How well do first-principles methods describe hexagonal Pu2O3?

Density. Calculations give 11.91 g/cm³ with r2SCAN, 12.71 g/cm³ with PBEsol and 11.77 g/cm³ with r²SCAN+U. Measurements give 11.47 g/cm³ (β, hexagonal).

Volume. Calculations give 15.13 Å³/atom with r²SCAN+U, 14.79 Å³/atom with MACE-MPA-0 (machine-learned potential), 14.57 Å³/atom with PET-OMat-S (machine-learned potential), 14.91 Å³/atom with r2SCAN, 14.27 Å³/atom with TM, 14.15 Å³/atom with LDA+U and 14.01 Å³/atom with PBEsol. Measurements give 15.10 Å³/atom (diffraction).

Lattice constant a. Calculations give 3.723 Å with PBEsol. Experiment gives 3.841 Å (β, hexagonal) and 3.838 Å (β, La2O3 type, 40 K, neutron powder diffraction).

Formation energy. Calculations give -3.466 eV/atom with r²SCAN+U, -3.381 eV/atom with r2SCAN, -3.217 eV/atom with MACE-MPA-0 (machine-learned potential) and -3.136 eV/atom with PBEsol. In the lab it is -408.7 kcal/mol, or -3.545 eV/atom (formation enthalpy, hexagonal, derived from high-temperature data corrected to 298 K, emf oxygen potentials), -1715.4 kJ/mol, or -3.5558 eV/atom (formation enthalpy, beta), -402.7 kcal/mol, or -3.493 eV/atom (formation enthalpy, hexagonal, integrated partial molar heats, corrected to 298 K, solution calorimetry of oxygen) and -1656 kJ/mol, or -3.433 eV/atom (formation enthalpy, β (A), La2O3 type hexagonal).

Lattice constant c. Calculations give 5.834 Å with PBEsol. Measurements give 5.918 Å (β, hexagonal) and 5.958 Å (β, hexagonal).